Calculations on Mg2SiO4 in R-3 with r2SCAN yield a V/N of 12.4 Å^3/atom. As measured, Mg2SiO4 (Pnma) has a volume of 10.37 Å³/atom (298 K, diffraction).
Calculations on TiMoSb3 in P-4c2 with r2SCAN yield a V/N of 21.1 Å^3/atom.
With optB86b-vdW, we obtain for TaSe₃ in P2₁/m, #11 a V/N of 21.4 Å^3/atom.
With HSE06, we obtain for K2SiC in Fd-3m a V/N of 33.3 Å^3/atom.
With r2SCAN, we obtain for CaTiO3 in R3c a V/N of 11.3 Å^3/atom. When CaTiO3 (Pnma) is measured, the volume is 11.18 Å³/atom (diffraction).
Calculations on Ag₄AsSe₄Cl in P2₁, #4 with r2SCAN yield a V/N of 25.1 Å^3/atom.
Calculations on Na₃Ba₂SrTi₃Ta₃O₁₈ in P3m1, #156 with r2SCAN+rVV10 yield a V/N of 12.3 Å^3/atom.
With r2SCAN+rVV10, we obtain for YThSbAs in R3m, #160 a V/N of 28.1 Å^3/atom.